Computed values

Crystal; Space group; System; Functional; Result; experimental value
layered LiCoO2; R-3m; -; SevenNet-0 (machine-learned potential); volume per atom 8.2 A^3/atom; volume = 8.04 Å³/atom (298 K, diffraction)
ordered Mg0.25Cd0.5Zn0.25Te; Pm; under 1.5 GPa; GLLB-SC; direction-averaged hole mass mh (harmonic mean) 0.288 m_0; -